DFT results

LiScSi2O6 pyroxene in C2/c, N-on-O substitution (N(O)) (4-fold site), site fraction 1/24 / HSE06 / lattice constant a 9.876 Å / b 9.011 Å / c-axis lattice parameter 5.365 Å / avg. dopant–NN distance 1.715 Å / relative change in volume per atom 0.832 %
SrBe2PAs in I4mm, (100) surface, 5.6 Å film / r2SCAN (remark: doubtful: the cells may differ in a second way, such as a distortion that only some of them made, so their differences needn't come from the stated change) / IP 3.9 eV
rhombohedral Mn-Co compound MnCo3 in R-3m, (0001) face, 9.9-Å-thick slab / MEAM (force field) / surface energy per unit area 1.8 J/m²
tetragonal Rh-Ni compound Rh4Ni in I4/m, neutral Ni on the Rh site (Ni(Rh)), supercell size: 30 atoms, chemical potential limit: Rh-rich / PET-OMat-S (machine-learned potential) / energy of formation 0.1 eV
monoclinic Ga4PAs3 in Pm, Te-on-As substitution (Te(As)) (site 5 of 6), site fraction 1/12 / LDA / computed largest gap near EF 0.349 eV / computed E_gap (HOMO-LUMO) 0.000 eV [observed: Ga4PAs3 (alloy, F-43m): band gap 1.72 eV (film, photoluminescence)]
tetragonal niobium telluride NbTe4 in P4/mcc, (1 0 0) face, 13.0-Å-thick slab / r²SCAN+SOC / surface energy per unit area 0.1 J/m²
monoclinic La-Pt-Ni compound LaPtNi2 in C2/m, neutral missing La atom (v(La)) (20-fold site), 36-site supercell, all Δμ = 0 relative to the elemental phases / r2SCAN / energy of formation 2.3 eV
orthorhombic Ti-Ir compound TiIr2 in Cmmm, (0 1 0) face, 11.8-Å-thick slab / vdW-DF / mean density of states in a window of roughly ±0.2 eV centred on EF 0.836 states/eV per atom
ZrV2Te6, sheet / v2-sregTM / electron work function 5.2 eV
tetragonal In2Al3PAs4 in I-4m2 / r2SCAN / lattice constant a 4.100 Å / c-axis lattice parameter 29.06 Å
CrFe2Ni9 in P4/mmm, neutral Ni vacancy (site 3 of 4), 48-atom cell, from the pure elements / PBEsol / energy of formation 1.9 eV
tetragonal Ba-Pd-Ga compound BaPd3Ga4 in P4/mmm, neutral missing Ga atom (v(Ga)), 32-atom supercell / SOGGA / mean density of states in a window of roughly ±0.4 eV centred on EF 0.460 states/eV per atom
orthorhombic hafnium oxide HfO2 in Pmn2_1, (1 0 0) face, 8.5-Å-thick slab / r2SCAN / IP 5.5 eV
tetragonal Mo-Pt compound Mo5Pt4 in I4/mmm, (1 1 0) face, 11.8-Å-thick slab / PBEsol / surface energy per unit area 2.5 J/m²
trigonal Li2H6PtO6 in P-3, atomically thin sheet, thickness of 2 layers / TASK / IP 4.5 eV
Sn3ZnO4 in Amm2, Cd substituting for Zn (site 1 of 2), 1 in 4 / HSE06+D3(BJ) / computed largest gap near EF 0.716 eV / computed E_gap (HOMO-LUMO) 0.716 eV
tetragonal Zr-In-Al compound Zr3In2Al in P4/mmm, (1 1 0) face, 6.5-Å-thick slab / HSE06 / computed bandgap 0.0 eV
huntite-type DyAl3B4O12 / r²SCAN+SOC / max. atomic spin moment ms 4.792 μB / maximum on-site orbital magnetic moment (absolute value) 0.764 μB
trigonal nickel bismuth telluride NiBiTe in P3m1 / r²SCAN+SOC / mean density of states in a window of roughly ±0.4 eV centred on EF 0.432 states/eV per atom
trigonal cadmium zinc sulfide Cd3ZnS4 in P3m1, neutral missing Cd atom (v(Cd)) (site 1 of 6), 48-atom supercell / r²SCAN+D3(BJ)-ATM (remark: doubtful: the moment doesn't fit the electron count, so bands are partly filled on this k-mesh) / computed largest gap near EF 1.479 eV / computed E_gap (HOMO-LUMO) 0.000 eV
hexagonal In-Sn compound In7Sn3 in P6_3mc, Ga-on-In substitution (Ga(In)) (6-fold site), site fraction 1/28 / HSE06 / substitution energy 0.0 eV
Cs2KRhF6 in Fm-3m, (110) surface, 12.7 Å film / vdW-DF3-opt2 / IP 4.5 eV
tetragonal Sr-Au-Zn compound SrAu2Zn2 in P4/nmm / r2SCAN / formation energy per atom -0.6 eV/atom
tetragonal magnesium lanthanum nickel antimonide MgLa2Ni4Sb3 in P-4m2, neutral missing Sb atom (v(Sb)) (4-fold site), 30-atom supercell / HSE06 / mean density of states in a window of roughly ±0.4 eV centred on EF 0.448 states/eV per atom
rhombohedral LaH2I in R-3m, atomically thin sheet, thickness of 2 layers / MGGAC / IP 6.7 eV
orthorhombic hafnium titanium nitride HfTi2N4 in Cmcm, neutral missing N atom (v(N)) (next to 4 Ti), 42-atom supercell / HSE06 / mean density of states in a window of roughly ±0.4 eV centred on EF 0.073 states/eV per atom
rhombohedral rhodium cobalt antimonide RhCo3Sb12 in R-3, Bi-on-Sb substitution (Bi(Sb)) (next to 1 Co, 1 Rh and 2 Sb), site fraction 1/24 / MACE-MPA-0 (machine-learned potential) / substitution energy 0.5 eV
rhombohedral gold tin antimonide AuSn2Sb in R3m, (11-20) face, 4.1-Å-thick slab / r2SCAN / average nearest-neighbour interatomic distance 2.780 Å / z_max − z_min of the slab's atomic positions 3.143 Å / minimum interatomic distance 2.743 Å
monoclinic barium palladium oxide BaPdO3 in C2/m, (1 0 0) face, 9.7-Å-thick slab / HSE06 / computed minimum direct band gap 3.615 eV
hexagonal Ti-Ir-Ga compound Ti3Ir2Ga3 in P-62m, neutral Ti on the Ga site (Ti(Ga)), 24-site supercell, all Δμ = 0 relative to the elemental phases / PBEsol / energy of formation 1.0 eV
orthorhombic Sc2SbS in Pnma / PET-MAD-S 1.6 (machine-learned potential) / bulk modulus K 78 GPa
tetragonal Ti-Pt compound Ti3Pt5 in P4/mmm, (1 1 0) face, 4.7-Å-thick slab / r2SCAN / mean density of states in a window of roughly ±0.2 eV centred on EF 0.761 states/eV per atom